When cubic Ni20B6As3 [#225] is calculated with DFT (r2SCAN), the mean atomic volume is 9.8 Å³/atom.
In the lab, TaTe2 (C2/m) shows a volume of 26.32 Å³/atom (diffraction). When orthorhombic TaTe2 [#51] (spin polarization neglected) is calculated with r2SCAN+rVV10, the mean atomic volume is 27.1 Å³/atom.